DFT results

Compound  Symmetry  System  Functional  Remark  Result  experiment
ordered Sn0.5Ge0.5O  Pc, monoclinic  -  HSE06 hybrid DFT  -  computed Eg (direct) 2.865 eV; median optical transition energy E_med 5.603 eV  -
C4H4TlI3N2  P-1, triclinic  -  HSE06+D3(BJ)  -  mean atomic volume 20.0 Å3/atom  -
ordered Zr6Al0.5Ga0.5O  R-3, rhombohedral  +1.5% biaxial strain in the (0001) plane  WC  -  near-Fermi-level density of states (DOS, window half-width ≈ 0.4 eV) 0.907 states/eV per atom  -
Y3Sc3AsTe5  Cm, monoclinic  -  PET-MAD-S 1.6 (machine-learned potential)  -  mean atomic volume 26.8 Å3/atom  -
SmCoGa  P4/nmm  -  PET-OMat-S (machine-learned potential)  -  mean atomic volume 19.8 Å3/atom  SmCoGa (Pnma): volume 18.65 Å³/atom (diffraction)
Pd4Ag2ZnCd  P4/mmm  -  GGA-PBEsol  -  E_f -0.27 eV atom⁻¹  -
La3Cr2N6  I4/mmm, tetragonal  spins alternating (100) planes  r2SCAN meta-GGA  -  computed band gap Eg 0.00 eV  -
In4B2As5Sb  P3m1, trigonal  -  DFT-LDA  -  E_f 0.22 eV atom⁻¹  -
MnP-type IrSi  Pnma, orthorhombic  +0.5% biaxial strain in the (001) plane  SCAN  -  near-Fermi-level density of states (DOS, window half-width ≈ 0.2 eV) 0.421 states/eV per atom  -
Cr2Hf2C3  C2/m, monoclinic  -  PET-OMat-S (machine-learned potential)  without LO-TO splitting  highest optical phonon frequency at Γ 721 1/cm  -
ScAgIn2  Fm-3m, cubic  -  DFT-LDA  -  VRH shear modulus G 20.14 GPa; E_VRH 55.84 GPa; single-crystal elastic constant C11 104.2 GPa; single-crystal elastic constant C12 70.32 GPa; single-crystal elastic constant C44 22.64 GPa; Hill-averaged Poisson ratio 0.386  -
SO2  Aea2  +1.6% uniaxial strain along [100]  rev-vdW-DF2  -  photon energy at which the absorption coefficient reaches 10 μm⁻¹ 3.402 eV; reflectance (589 nm) 9.273 %; 589 nm refractive index 1.876; absorption index k at 589 nm 0.000; 193 nm refractive index 1.646; absorption index k at 193 nm 0.017  SO2 (Aea2): refractive index 1.48 (film, at 670 nm, 85 K, two-angle laser interferometry)
ordered In0.5Al0.5As0.5Sb0.5  P2_1/m, monoclinic  on the lattice of InAlPSb  GGA-PBEsol  -  computed band gap Eg 0.00 eV  -
Mn2TiS4  Cm, monoclinic  +1.6% biaxial strain in the (001) plane  r2SCAN meta-GGA  -  magnetic moment per atom 1.43 μB per atom  -
Ti3Pt2NiSi3  Imm2, orthorhombic  -  SCAN  doubtful  mh* (harmonic average over directions) 1.563 m_0  -
Ni5Ag3  Pmm2  -  EAM (force field)  -  mean atomic volume 13.8 Å3/atom  -
α-SrAl2O4  -  -1.5% biaxial strain in the (010) plane  TM  -  median optical transition energy E_med 10.72 eV  -
Fe3CoPd2Ni6  P4mm, tetragonal  +1% biaxial strain in the (110) plane  GGA-PBEsol  -  mean atomic volume 11.6 Å3/atom  -
Zr4RuAlC2  P-6m2, hexagonal  -  GGA-PBEsol  -  E_f -0.60 eV atom⁻¹  -
CBrN  Pmmn, orthorhombic  -  DFT-LDA  doubtful: it relaxed to a cell whose proportions differ from the given one's by over 8%  mean atomic volume 19.9 Å3/atom  -
NiO  I4/mmm, tetragonal  spins up-up-down  HSE06 hybrid DFT  -  largest local magnetic moment (spin contribution) 1.692 Bohr magnetons  NiO (Fm-3m): ordered moment 2.2 μB (for Ni, 300 K, magnetic X-ray scattering)
CuAg3  Pm-3m  -  r2SCAN meta-GGA  -  E_f 0.08 eV atom⁻¹  -
Cu4Cd3GeBi4  P-43m, cubic  -  GGA-PBEsol  -  computed band gap Eg 0.00 eV  -
CoPd  R-3m  at 9 GPa  PBEsol+SOC  -  near-Fermi-level density of states (DOS, window half-width ≈ 0.2 eV) 1.022 states/eV per atom; largest local magnetic moment (spin contribution) 1.845 Bohr magnetons; maximum magnitude of the site-projected orbital moment 0.094 Bohr magnetons  CoPd (phase not stated) at ambient pressure: ordered moment 1.97 μB (for Co, neutron diffraction)
D0a MoNi3  -  +2.4% biaxial strain in the (010) plane  GGA-PBEsol  -  computed band gap Eg 0.00 eV  -
Ca2PdPt5Al4  Cmmm, orthorhombic  -  GGA-PBEsol  doubtful  near-Fermi-level density of states (DOS, window half-width ≈ 0.4 eV) 0.266 states/eV per atom  -
Ti3TaC2N2  R-3m, rhombohedral  +1.5% biaxial strain in the (10-10) plane  GGA-PBEsol  -  mean atomic volume 10.1 Å3/atom  -
MoRuCo  Amm2, orthorhombic  +1% biaxial strain in the (001) plane, other dimensions held  GGA-PBEsol  -  computed band gap Eg 0.00 eV  -
Mo2RuNiSi2  F-43m  -  SOGGA11  -  near-Fermi-level density of states (DOS, window half-width ≈ 0.4 eV) 0.947 states/eV per atom; largest local magnetic moment (spin contribution) 0.000 Bohr magnetons  -
Rb2LiAgBr2Cl2  Pmm2, orthorhombic  -  CAM-B3LYP  -  computed Eg (direct) 7.383 eV; median optical transition energy E_med 13.39 eV  -
AsCl5  C2/m  -  HSE06+D3  -  lattice parameter a 16.45 Å; b 7.910 Å; length of lattice vector c 9.388 Å; ρ 2.450 g cm⁻³; avg. NN distance rNN 2.193 Å; ∠(a, c) of the conventional cell 122.9 °  -
GeC  P-6m2, hexagonal  -  DFT-LDA  -  computed band gap Eg 0.00 eV  -